[rSCAN] GaAs, under uniaxial strain of -2.4% in the [110] direction: volume per atom = 23 Å3/atom [experiment: unstrained GaAs (F-43m): volume = 22.59 Å³/atom (diffraction)]
[DFT-PBEsol] WVC2 (space group P-6m2): volume per atom = 10 Å3/atom
[DFT-PBE] NaIn (space group Fd3̄m): volume per atom = 26 Å3/atom [experiment: volume = 24.63 Å³/atom (diffraction)]
[DFT-PBE] B2 ScAg (space group Pm3̄m), under uniaxial strain of +3% in the [001] direction: volume per atom = 20 Å3/atom [experiment: unstrained ScAg (Pm-3m): volume = 19.86 Å³/atom (diffraction)]
[MACE-MPA-0 (machine-learned potential)] ordered Sn₀.₅Ge₀.₅ (space group F4̄3m), biaxially strained by -0.8% in the (001) plane: volume per atom = 28 Å3/atom
[DFT-PBE] stishovite (SiO₂), P = 5 GPa: volume per atom = 8 Å3/atom [experiment: SiO2 (P42/mnm) at ambient pressure: volume = 7.77 Å³/atom (diffraction)]
[revPBE] gamma-VH₂ (space group Fm3̄m): volume per atom = 6 Å3/atom [experiment: volume = 6.49 Å³/atom (diffraction)]
[DFT (r2SCAN)] β-Sn, biaxially strained by +1.5% in the (001) plane: volume per atom = 28 Å3/atom [experiment: unstrained Sn (I41/amd): volume = 27.06 Å³/atom (298 K, diffraction)]
[DFT-PBEsol] Ti₂RuCu (space group P4/mmm): volume per atom = 14 Å3/atom
[DFT-PBEsol] antifluorite K₂S: volume per atom = 33 Å3/atom [experiment: volume = 33.65 Å³/atom (diffraction)]
[DFT (LDA)] 4H-Ag, P = 2.5 GPa: volume per atom = 16 Å3/atom [experiment: Ag (P63/mmc) at ambient pressure: volume = 18.04 Å³/atom (diffraction)]
[PET-MAD-S 1.6 (machine-learned potential)] CsCl-type RuGa, P = 6 GPa: volume per atom = 13 Å3/atom [experiment: RuGa (Pm-3m) at ambient pressure: volume = 13.64 Å³/atom (diffraction)]
[DFT-PBEsol] CaF2-type PtGa₂, biaxially strained by -2% in the (110) plane: volume per atom = 17 Å3/atom [experiment: unstrained PtGa2 (Fm-3m): volume = 17.21 Å³/atom (diffraction)]
[vdW-DF-cx] cubic RuSe₂: volume per atom = 18 Å3/atom [experiment: volume = 17.42 Å³/atom (diffraction)]
[DFT-PBE] alpha-Sc: volume per atom = 25 Å3/atom [experiment: volume = 25.00 Å³/atom (diffraction)]
[DFT-PBEsol] GeSnSSe (space group R3m): volume per atom = 23 Å3/atom
[PET-MAD-S 1.6 (machine-learned potential)] CuTiS₂ (space group P3̄m1): volume per atom = 15 Å3/atom
[PBE+D3(BJ)] NaCl, under uniaxial strain of +0.8% in the [110] direction: volume per atom = 22 Å3/atom [experiment: unstrained NaCl (Fm-3m): volume = 22.42 Å³/atom (295 K, diffraction)]
[revTPSS] Sc₂GaN₃ (space group P3̄m1): volume per atom = 11 Å3/atom
[PET-MAD-S 1.6 (machine-learned potential)] anatase TiO₂: volume per atom = 11 Å3/atom [experiment: volume = 11.36 Å³/atom (diffraction)]
[DFT-PBEsol] TaSiAs (space group P4/nmm): volume per atom = 16 Å3/atom [experiment: volume = 16.03 Å³/atom (diffraction)]
[DFT-PBEsol] PdTe2 (space group P-3m1), at 1 GPa: volume per atom = 24 Å3/atom [experiment: PdTe2 (P-3m1) at ambient pressure: volume = 23.90 Å³/atom (113 K, diffraction)]
[PBEsol+SOC] rock-salt PbSe (space group Fm-3m): volume per atom = 28 Å3/atom [experiment: volume = 28.71 Å³/atom (diffraction)]
[DFT-PBE] cubic Nb₃Sn: volume per atom = 19 Å3/atom [experiment: volume = 18.33 Å³/atom (diffraction)]